Calculated properties

Formula & Symmetry & System & Method & Remark & Result & experimental value \\
\hline
tetragonal TiMo₂Al₂ & P4/mbm, no. 127 & - & HSE06 & - & lowest optical phonon at the zone centre (negative if imaginary) -43.09 cm⁻¹ & - \\
tetragonal PdPtNi₈ & P4/m, no. 83 & - & LDA & doubtful: it includes the strain energy of another functional's geometry & energy of mixing from PtNi4 and PdNi4 in the I4/m structure 0.412 meV/atom & - \\
α-Ga2O3 & R-3c & - & PBEsol & - & shear modulus (Hill average) 94.91 GPa; Young's modulus (Hill average) 248.8 GPa; elastic constant C11 383.1 GPa; elastic constant C12 175.8 GPa; elastic constant C13 130.2 GPa; elastic constant C33 341.3 GPa & Ga2O3 (R-3c): Young's modulus 283.4 GPa (film, (0001) face, nanoindentation); Ga2O3 (β, C2/m): shear modulus 88 GPa (298 K, Voigt average of measured single-crystal stiffnesses) \\
trigonal In₃Ga₅Se₅S₃ & P3m1, no. 156 & +1.5% isotropic strain within the (0001) plane & rVV10 & - & energy relative to the unstrained cell 3.235 meV/atom; mean in-plane stress, positive in tension 1.274 GPa & - \\
tetragonal NbNiRhAl₃ & I4/mmm, no. 139 & - & PBEsol & - & longitudinal speed of sound in a polycrystal 6.202 km/s; transverse speed of sound in a polycrystal 3.061 km/s; elastic Debye temperature 426.5 K & - \\
rhombohedral ordered GaSe₀.₅S₀.₅ & R3m, no. 160 & - & SCAN+rVV10 & doubtful: it relaxed to a cell whose proportions differ from the given one's by over 8% & volume 21.1 Å³/atom & - \\
hexagonal ZrVB₄ & P6/mmm, no. 191 & in the unit cell of TaVB₄ & OFR2 & - & density of states within about 0.2 eV of the Fermi level 0.289 states/eV per atom & - \\
orthorhombic LuMoN₃ & Ama2, no. 40 & - & r2SCAN & - & density 7.420 g/cm³; mean distance to the nearest neighbour 1.927 Å; lattice constant a 3.672 Å; lattice constant b 14.45 Å; lattice constant c 5.279 Å; mean distance from the Lu site to its 6 nearest neighbours 2.346 Å & - \\
wurtzite ZnO & - & -0.8% isotropic strain within the (101̄0) plane & GLLB-SC & - & calculated band gap 2.31 eV & unstrained ZnO (wurtzite, P63mc): band gap 3.2 eV \\
rhombohedral Ba₆MgZnS₈ & R32, no. 155 & - & r2SCAN & without LO-TO splitting & highest zone-center phonon frequency 444 cm-1 & - \\
rhombohedral HgCN₂ & R3̄m, no. 166 & - & vdW-DF2 & - & volume 15.7 Å³/atom & HgCN2 (P21/c): volume 15.25 Å³/atom (diffraction) \\
hexagonal Ga₂C & P6₃/mmc, no. 194 & - & PBEsol & without LO-TO splitting & highest zone-center phonon frequency 515 cm-1 & - \\